1. H3PO4 in Cm, at 2 GPa: LDA (remark: doubtful: it relaxed to a cell whose proportions differ from the given one's by over 8%) volume 7.4 Å³ per atom; vs experiment: H3PO4 (P212121) at ambient pressure: volume 9.15 Å³/atom (295 K, diffraction)
2. TiCo₅As in P4/mmm: r2SCAN (remark: doubtful) computed band gap 0.00 eV